DFT results

With DFT (PBE), we obtain for B2 nickel monoaluminide [Pm3̄m, cubic] (+1% strain applied along the [111] axis) an electronic DOS in a window of about ±0.2 eV centered on the Fermi energy of 0.426 states/eV per atom, a ⟨v_F⟩ of 7.242 10⁵ m/s, an energy relative to the unstrained structure of 0.999 meV atom⁻¹ and a uniaxial stress (+ tensile, − compressive) of 2.730 GPa. Calculations on Ge₂ZrSnO₆ [P4/mmm, tetragonal] with DFT (r2SCAN) (remark: doubtful: it includes the strain energy of another functional's geometry) yield an enthalpy of formation of -1.7 eV atom⁻¹. With DFT (PBE), we obtain for BaPbSn₂O₆ [Amm2, orthorhombic] an enthalpy of formation of -1.8 eV atom⁻¹. With DFT (PBE), we obtain for MgCoTe₄ [P2₁/c, monoclinic] (remark: doubtful: it includes the strain energy of another functional's geometry) an enthalpy of formation of -0.3 eV atom⁻¹. With PET-OMat-S (machine-learned potential), we obtain for SrVAs2 [I4/mmm] (remark: without LO-TO splitting) a highest optical phonon frequency at Γ of 294 cm⁻¹. With HSE06@PBE, we obtain for zirconium monocarbide [P6₃mc, hexagonal] a theoretical E_g of 1.2 eV. Calculations on cubic hafnia with SCAN yield an average volume per atom of 11 Å³ per atom. As measured, it has a volume of 11.15 Å³/atom (diffraction). Calculations on CrCoSb₄ [P2/m, monoclinic] with PET-OMat-S (machine-learned potential) yield an enthalpy of formation of 0.0 eV atom⁻¹. Calculations on a two-dimensional (2D) nanosheet of H₂MnO₂ with DFT (PBEsol) yield a maximum atom-resolved spin moment of 4.485 μB. With DFT (PBEsol), we obtain for TaVS₅ [Pm, monoclinic] (at 10 GPa) an average volume per atom of 16 Å³ per atom. With PBE+rVV10L, we obtain for MoW₂Se₉ [Cmmm, orthorhombic] an electronic DOS in a window of about ±0.4 eV centered on the Fermi energy of 0.782 states/eV per atom. With SCAN, we obtain for face-centered cubic iridium a bulk elastic modulus of 406 GPa. In the lab, it shows a bulk modulus of 357 GPa.